Calculated properties

When unstrained BAs (zinc blende, F-43m) is measured, the smallest direct gap is 4.12 eV (300 K, spectroscopic ellipsometry). HSE06 predicts that BAs [R-3m] (on the lattice of BP) has a calculated smallest direct gap of 3.272 eV.